First-principles data

compound; space group; system; method; result; lab value
Sn2LaRbO6; P4/mmm; -; DFT (PBEsol); CBM effective mass 0.20 mₑ; -
Pb7S4Se3; R-3m; R-3m chemical order, 43% hetero-pairs; AM05; E − E(R-3m order, 29% unlike pairs) 0.026 meV/atom; -
β-Si3N4; P63/m; -3% uniaxial strain along [1-100]; CHGNet 0.3.0 (machine-learned potential); average volume per atom 10.5 Å³ per atom; unstrained Si3N4 (P63/m): volume = 10.40 Å³/atom (295 K, diffraction)
NbSSe; -; sheet, +1.5% uniaxial strain in its plane, at right angles to a shortest lattice vector, other dimensions held; r2SCAN meta-GGA; "density of states within about 0.2 eV of the Fermi energy 0.943 states/eV per atom; strain-induced change in total energy 2.489 meV/atom; uniaxial stress (tension positive) 1.486 N/m"; -
Ru; -; -; vdW-DF-cx; "density of states within about 0.2 eV of the Fermi energy 0.813 states/eV per atom; average Fermi velocity 6.487 10⁵ m/s"; -
CdCsBr3; P63/mmc; ε_[11-20] = +1%, uniaxial; HSE06@PBE; calculated E_gap 3.97 eV; unstrained CdCsBr3 (P63/mmc): optical gap = 4.1 eV (experimental value quoted from earlier work)
monoclinic SnCu2S3; -; ε_biax = -2.4% in the (001) plane; r2SCAN meta-GGA; "strain-induced change in total energy 10.84 meV/atom; half-trace of the in-plane stress tensor (compression negative) -3.508 GPa"; -
AgFe4Mn3O12; C2/m; -; r2SCAN meta-GGA; largest local magnetic moment (spin contribution) 3.850 μB; -